Calculated properties

With r2SCAN, we obtain for NaYSe2 in R-3m a relative permittivity ε_r (electronic contribution, averaged over directions) of 5.356, a zero-frequency electronic refractive index (directional average) of 2.314 and a n_e − n_o of -0.285.
With PBE, we obtain for ZrTiO4 in Pnc2 a relative permittivity ε_r (electronic contribution, averaged over directions) of 5.948 and a zero-frequency electronic refractive index (directional average) of 2.439. In the lab, ZrTiO4 (Pbcn) shows a refractive index of 2.2 (film, at 500 nm).
Calculations on ordered Na0.5Li0.5H in #123 with PBE yield a relative permittivity ε_r (electronic contribution, averaged over directions) of 3.481.
With PBE, we obtain for Mg3PbSe6Sn2 in #12 (remark: doubtful) a relative permittivity ε_r (electronic contribution, averaged over directions) of 11.75 and a zero-frequency electronic refractive index (directional average) of 3.428.
With PBE, we obtain for ordered AlAs0.25P0.75 in #215 a relative permittivity ε_r (electronic contribution, averaged over directions) of 8.456, a zero-frequency electronic refractive index (directional average) of 2.908 and a n_e − n_o of 0.000.
Calculations on cubic barium metatitanate with LDA yield a relative permittivity ε_r (electronic contribution, averaged over directions) of 6.803, a zero-frequency electronic refractive index (directional average) of 2.608 and a n_e − n_o of 0.000. In the lab, BaTiO3 (Pm-3m) shows a refractive index of 2.4 (cubic perovskite, single crystal). In the lab, BaTiO3 (P4mm) shows an electronic permittivity of 5.76 (approximate, square of visible refractive index 2.4) and a size of the birefringence of 0.056 (single crystal, at 546 nm, 298 K).
Calculations on ordered KI0.25Br0.5Cl0.25 in #139 with PBEsol yield a relative permittivity ε_r (electronic contribution, averaged over directions) of 2.996, a zero-frequency electronic refractive index (directional average) of 1.731 and a n_e − n_o of -0.007.
With PBEsol, we obtain for rhombohedral sodium metaniobate in #161 a relative permittivity ε_r (electronic contribution, averaged over directions) of 5.417, a zero-frequency electronic refractive index (directional average) of 2.328 and a n_e − n_o of -0.066.
With r2SCAN, we obtain for ordered ZnSi0.5Ge0.5N2 in #4 a relative permittivity ε_r (electronic contribution, averaged over directions) of 4.944 and a zero-frequency electronic refractive index (directional average) of 2.224.
With r2SCAN, we obtain for Rb2O6IBr in R3m a relative permittivity ε_r (electronic contribution, averaged over directions) of 2.969, a zero-frequency electronic refractive index (directional average) of 1.723 and a n_e − n_o of -0.131.
With PBE, we obtain for Zn4TeS3 in P-43m (remark: doubtful) a relative permittivity ε_r (electronic contribution, averaged over directions) of 6.818.
Calculations on BaO6PbSnZr in #216 with PBE yield a relative permittivity ε_r (electronic contribution, averaged over directions) of 5.571, a zero-frequency electronic refractive index (directional average) of 2.360 and a n_e − n_o of 0.000.
Calculations on ordered Ga0.5Al0.5N in #31 with PBE yield a relative permittivity ε_r (electronic contribution, averaged over directions) of 5.077 and a zero-frequency electronic refractive index (directional average) of 2.253. Measurements on Ga0.5Al0.5N (alloy, P63mc) find an electronic permittivity of 4.4 (film, in the basal plane, infrared ellipsometry).
With PBEsol, we obtain for MgNaP in #36 (remark: doubtful) a relative permittivity ε_r (electronic contribution, averaged over directions) of 7.373 and a zero-frequency electronic refractive index (directional average) of 2.715.
Calculations on ordered Sn0.5Si0.5O2 in #65 with PBEsol yield a relative permittivity ε_r (electronic contribution, averaged over directions) of 4.077 and a zero-frequency electronic refractive index (directional average) of 2.019.
Calculations on alpha-quartz GeO2 in P3221 with PBE yield a relative permittivity ε_r (electronic contribution, averaged over directions) of 3.125, a zero-frequency electronic refractive index (directional average) of 1.768 and a n_e − n_o of 0.031. As measured, it has a refractive index of 1.71 (hexagonal) and a size of the birefringence of 0.04 (hexagonal). As measured, GeO2 (P42/mnm) has an electronic permittivity of 4.1 (in the basal plane).
With r2SCAN, we obtain for ordered AuBr0.5Cl0.5 in #109 a relative permittivity ε_r (electronic contribution, averaged over directions) of 4.813 and a zero-frequency electronic refractive index (directional average) of 2.194.
With PBEsol, we obtain for ordered AlAs0.75P0.25 in #215 (remark: doubtful) a relative permittivity ε_r (electronic contribution, averaged over directions) of 9.226 and a zero-frequency electronic refractive index (directional average) of 3.038.
Calculations on ordered Si0.75Ge0.25C in #215 with PBEsol yield a relative permittivity ε_r (electronic contribution, averaged over directions) of 7.385, a zero-frequency electronic refractive index (directional average) of 2.717 and a n_e − n_o of 0.000.
Calculations on rock-salt NaF in Fm-3m with r2SCAN yield a relative permittivity ε_r (electronic contribution, averaged over directions) of 1.816, a zero-frequency electronic refractive index (directional average) of 1.348 and a n_e − n_o of 0.000. When it is measured, the electronic permittivity is 1.7 (table mostly at 300 K) and the refractive index is 1.33 (average index).
Calculations on Li3PS2Se2 in #42 with r2SCAN yield a relative permittivity ε_r (electronic contribution, averaged over directions) of 4.282 and a zero-frequency electronic refractive index (directional average) of 2.069.
Calculations on ordered Sn0.125Si0.875C in #6 with PBE yield a relative permittivity ε_r (electronic contribution, averaged over directions) of 7.482 and a zero-frequency electronic refractive index (directional average) of 2.735.
With PBEsol, we obtain for ordered PbMo0.5W0.5O4 in #82 a relative permittivity ε_r (electronic contribution, averaged over directions) of 5.306, a zero-frequency electronic refractive index (directional average) of 2.303 and a n_e − n_o of -0.089.
Calculations on ordered AlAs0.5P0.5 in #115 with PBEsol (remark: doubtful) yield a relative permittivity ε_r (electronic contribution, averaged over directions) of 8.884 and a zero-frequency electronic refractive index (directional average) of 2.981.
With PBE, we obtain for Cu3NbS3Se in #160 a relative permittivity ε_r (electronic contribution, averaged over directions) of 6.619 and a zero-frequency electronic refractive index (directional average) of 2.573.
With PBEsol, we obtain for Bi2O6Sr in #162 a relative permittivity ε_r (electronic contribution, averaged over directions) of 4.468 and a zero-frequency electronic refractive index (directional average) of 2.114.
With r2SCAN, we obtain for BaI2 (barium diiodide) in #62 a relative permittivity ε_r (electronic contribution, averaged over directions) of 3.979 and a zero-frequency electronic refractive index (directional average) of 1.995.
With PBEsol, we obtain for Mg3P2 (trimagnesium diphosphide) in #224 (remark: doubtful) a relative permittivity ε_r (electronic contribution, averaged over directions) of 8.206 and a zero-frequency electronic refractive index (directional average) of 2.865.
Calculations on GeN2OSi in #8 with PBEsol yield a relative permittivity ε_r (electronic contribution, averaged over directions) of 3.738 and a zero-frequency electronic refractive index (directional average) of 1.933.
With PBE, we obtain for Cu2LiNaSe4Ti in #111 a relative permittivity ε_r (electronic contribution, averaged over directions) of 5.722 and a zero-frequency electronic refractive index (directional average) of 2.392.
Calculations on Br3Cl3PtRb2 in #160 with AM05 yield a relative permittivity ε_r (electronic contribution, averaged over directions) of 3.348.
With PBE, we obtain for rock-salt MgSe in Fm-3m a relative permittivity ε_r (electronic contribution, averaged over directions) of 6.574. When it is measured, the electronic permittivity is 5.95 (rock-salt).